First-principles data

Task: estimate the SevenNet-0 (machine-learned potential) result for Na2UF6 (P321).
Answer: B0 43 GPa

Q: What does PBEsol give for BeS₃TeZn₃ (Amm2)?
A: The average electron effective mass is 0.20 mₑ.

Q: What does DD-RSH-CAM give for K₂LiP₂Rb₃ (R3̄m)?
A: The calculated electronic band gap is 1.80 eV.

Q: What does MS1 give for Mo₁₅Ta (Pm3̄m)?
A: The density of states within about 0.4 eV of the Fermi energy is 0.568 states/eV per atom.

Measurements on C18H10Cl2O2S2 (P-1) find a = 3.861, b = 8.825, c = 11.232 Å (single crystal, 130 K, single-crystal X-ray diffraction, on the paper's own axes).
Task: estimate the r2SCAN+D3(BJ) result for C18H10Cl2O2S2 (P-1) (remark: doubtful: two programs disagree under rVV10).
Answer: cell length a 3.826 Å

Q: What does rVV10 give for C10H8N2 (P21/c) (at 3 GPa)?
A: The harmonic average of the effective mass of holes over crystal directions is 2.453 mₑ.

Task: estimate the PBEsol result for CoFe₂Pt₃ (Cmmm).
Answer: density of states within about 0.4 eV of the Fermi energy 0.922 states/eV per atom, spin polarisation of the electronic states near the Fermi level -44.78 % and maximum local spin moment 2.956 Bohr magnetons

Task: estimate the LDA result for CdK₂ (P6/mmm).
Answer: C13 3.64 GPa, C33 18.40 GPa, C44 1.38 GPa, Poisson's ratio (Hill) 0.394, isotropic aggregate VP 2.051 km s⁻¹ and transverse acoustic velocity vT in polycrystalline form 0.859 km s⁻¹

Experimentally, unstrained BiOBr (P4/nmm) has a band gap of 2.75 eV (indirect).
Task: estimate the PBEsol+D3(BJ) result for tetragonal bismuth oxybromide (P4/nmm) (biaxial ε∥ = -1.5%, (001) plane).
Answer: calculated electronic band gap 2.32 eV

Q: What does mBEEF give for SiTaTi (P4/nmm) (keeping the ZrTiSi lattice)?
A: The density of states within about 0.2 eV of the Fermi energy is 0.530 states/eV per atom.

Q: What does PBEsol give for Cd₄CsKNa₂P₄ (I4mm)?
A: The V/N is 25.5 Å3/atom.

Q: What does LDA give for WC-type zirconium monotelluride (uniaxial strain ε = +2.4% along [112̄0])?
A: The density of states within about 0.2 eV of the Fermi energy is 0.163 states/eV per atom, the mean magnitude of the group velocity on the Fermi surface is 3.090 10⁵ m/s, the energy difference ΔE with respect to the unstrained lattice is 3.971 meV per atom and the σ (uniaxial, tension positive) is 2.272 GPa.

Task: estimate the LDA result for C₄H₈N₁₀O₈ (P1̄).
Answer: calculated direct band gap 2.691 eV

Q: What does LDA give for Co₂RbSe₂ (I4/mmm) (keeping the CsCo₂Se₂ lattice)?
A: The calculated electronic band gap is 0.00 eV.

In experiments on CS2 (Cmce) at ambient pressure, the density is 1.554 g/cm³.
Task: estimate the r2SCAN+D3(BJ) result for CS₂ (carbon disulfide) (P4₂/mnm) (at a pressure of 0.5 GPa).
Answer: cell length a 5.116 Å, unit-cell edge length c 5.740 Å, density 1.683 g cm⁻³, average nearest-neighbor distance 1.550 Å and average distance from the S site to its first coordination shell 1.550 Å

When unstrained RuSb (Pnma) is measured, the volume is 18.15 Å³/atom (diffraction).
Q: What does CHGNet 0.3.0 (machine-learned potential) give for RuSb (Pnma) (biaxial ε∥ = +2.4%, (010) plane) (remark: doubtful: it relaxed to a cell whose proportions differ from the given one's by over 8%)?
A: The V/N is 18.9 Å3/atom.

Task: estimate the PBEsol result for Al₂MnV (P4/mmm).
Answer: heat of formation -0.21 eV atom⁻¹

Task: estimate the r²SCAN result for cubic spinel MgO₄V₂ (remark: not the ground state).
Answer: heat of formation -2.79 eV atom⁻¹

Q: What does Tersoff (force field) give for low cristobalite (silica) (shear strain of +3% between the [001] and [110] directions)?
A: The energy difference ΔE with respect to the unstrained lattice is 1.935 meV per atom and the shear component of the stress tensor is 1.350 GPa.

Task: estimate the PBEsol result for Mn2SnPb3 (Fmm2) (-1.2% biaxial strain in the (001) plane).
Answer: density of states within about 0.2 eV of the Fermi energy 0.741 states/eV per atom, spin polarisation of the electronic states near the Fermi level -17.44 %, maximum local spin moment 3.002 Bohr magnetons, energy difference ΔE with respect to the unstrained lattice 2.654 meV per atom and mean in-plane stress σ∥ (positive = tensile) -1.720 GPa

Q: What does LDA give for CH₃F₂NOS (P1̄) (at a pressure of 0.5 GPa) (remark: doubtful)?
A: The harmonic average of the effective mass of holes over crystal directions is 5.546 mₑ.

Q: What does BLYP give for W2Pt2AlCu (P21/m)?
A: The density of states within about 0.4 eV of the Fermi energy is 0.538 states/eV per atom.

Task: estimate the r²SCAN result for AgScSrTe₃ (C2/m).
Answer: B0 44 GPa

Task: estimate the r²SCAN result for FePt3 (R-3m) (on the lattice of MoPt3).
Answer: B0 191 GPa

Q: What does PBEsol give for Au₂PbSn₃ (P4₂/mcm)?
A: The frequency of the highest optical mode at Γ in the computed cell is 147.6 1/cm and the relative energy vs. Pn3̄m ordering is -8.733 meV per atom.

Task: estimate the PBEsol result for Mn₂NbSc (P4/mmm).
Answer: heat of formation -0.03 eV atom⁻¹

Task: estimate the WC result for HoSH (P-6m2).
Answer: calculated electronic band gap 0.00 eV

Q: What does HSE06 give for Ag₂MgS₂ (P2₁/c)?
A: The calculated electronic band gap is 1.04 eV.

Task: estimate the OFR2 result for Pt₂Si₂TiZr (R3m).
Answer: average electron effective mass 0.48 mₑ

Q: What does PBEsol give for Al₂O₅Sr₂ (Immm)?
A: The heat of formation is -2.74 eV atom⁻¹.

Task: estimate the EV93 result for AlCl₄Ga₃S₄ (Cm) (remark: doubtful).
Answer: harmonic average of the effective mass of holes over crystal directions 2.107 mₑ

Q: What does PBEsol give for Co₅Mn₂ (C2/m) (keeping the Co₅Pd₂ lattice)?
A: The density of states within about 0.2 eV of the Fermi energy is 1.833 states/eV per atom and the spin polarisation of the electronic states near the Fermi level is -0.44 %.